SnCdPAs (I2_12_12_1, no. 24) by r2SCAN meta-GGA => bulk modulus B0 60 GPa
rock-salt GeSe (Fm-3m) by DFT-LDA => bulk modulus B0 73 GPa [observed: GeSe (Pnma): bulk modulus = 37.9 GPa]